DFT results

1. Ga4AlP4As (space group Imm2), +1.6% biaxial strain in the (010) plane, other dimensions held: PBEsol (remark: doubtful) εs 13.2
2. Ca2TlIO6 (space group R3): r2SCAN εs 11.1
3. 10H-silicon carbide (space group P3m1), +0.5% uniaxial strain along [0001]: PBEsol εs 10.6 [measured: unstrained SiC (phase not stated): static permittivity = 10 (300 K)]
4. Be1 S4 Zn3 (space group R3m), +2.4% uniaxial strain along [1-100]: PBEsol εs 8.8
5. Ba3 O7 Sn2 (space group Cmmm), +2% biaxial strain in the (001) plane, other dimensions held: PBEsol εs 31.5
6. Al1 As4 Ga2 In1 (space group Cm), on the lattice of InGa2AlP4: PBEsol (remark: doubtful) εs 13.1
7. Ba2 La1 O6 Sb1 (space group C2/m), on the lattice of Ba2LaBiO6: r²SCAN+D3(BJ)-ATM εs 29.2 [measured: unstrained Ba2 La1 O6 Sb1 (R-3): static permittivity = 15.8 (polycrystal, resonant modes of a filled microwave cavity)]
8. H5 K1 Rb4 (space group R3̄m), -1% biaxial strain in the (0001) plane: PBEsol εs 8.2
9. Cl4 Li3 Na1 (space group Imm2): PBEsol εs 10.7
10. K1 Na2 O4 Sb1 (space group I4̄2m), on the lattice of RbNa2SbO4: r2SCAN εs 7.5
11. Ca1 Mg1 O2 (space group R3̄m), -1.6% biaxial strain in the (0001) plane: PBEsol εs 12.8
12. H2 La1 O2 Y1 (space group P4̄m2), 2 + 2 superlattice: SG4 εs 17.0
13. HfTi2GeC4 (space group P3m1): PBEsol (remark: doubtful) εs 28.0
14. Ca1 Cd1 F4 (space group Pmmn), 2 + 2 superlattice: PBEsol εs 8.5
15. beta′-molybdenum trioxide, -2% biaxial strain in the (001) plane: PBEsol εs 99.4 [measured: unstrained MoO3 (Pnma): static permittivity = 17 (at 1 kHz)]
16. Al2 Ga1 N4 Sc1 (space group Pmm2), +2% biaxial strain in the (001) plane: r2SCAN εs 10.0
17. NaK2Rb2F5 (space group C2/m): PBEsol εs 9.4
18. magnesium metagermanate ilmenite, -1% uniaxial strain along [0001]: PBEsol εs 10.8 [measured: unstrained MgGeO3 (Pbca): static permittivity = 6.8 (polycrystal, microwave dielectric measurement)]
19. Al1 Ga2 In2 N5 (space group R3̄m): PBEsol εs 47.4
20. AgAlSiTe4 (space group I-4): PBEsol εs 12.6
21. Ca1 S1 Se1 Zn1 (space group Pmm2): PBEsol εs 8.6
22. Bi2Se3 (space group R-3c), on the lattice of Bi2S3: r2SCAN (remark: doubtful) εs 42.7 [measured: unstrained Bi2Se3 (R-3m): static permittivity = 113 (in the basal plane)]
23. cubic double perovskite strontium aluminum niobate, -1% biaxial strain in the (110) plane: PBEsol εs 26.5 [measured: unstrained Sr2AlNbO6 (Fm-3m): static permittivity = 18.7 (polycrystal, 90 K, capacitance bridge)]
24. Ag2 Mg1 S4 Ti1 (space group I4̄): PBEsol εs 11.0
25. In1 Se3 Y1 (space group Pnma): PBEsol (remark: doubtful) εs 32.6
26. B2 Cu2 S3 Se1 (space group C2), -1% biaxial strain in the (001) plane: PBEsol εs 10.1
27. lithium metathiogermanate (space group Cc): PBEsol εs 7.6
28. K2HSBr (space group P21/m): r2SCAN εs 5.3
29. B1 Ba1 O3 P1 Sr2 (space group P6₃mc): r2SCAN εs 12.3
30. Ca2 Mg1 O3 (space group Immm), at 3 GPa: PBEsol εs 24.8
31. theta-alumina, -2% biaxial strain in the (001) plane: r2SCAN εs 8.2 [measured: unstrained Al2O3 (phase not stated): static permittivity = 9.7 (ceramic, at 10 GHz)]
32. Y2ScInN4 (space group Cmmm), at 8 GPa: r2SCAN (remark: doubtful) εs 60.4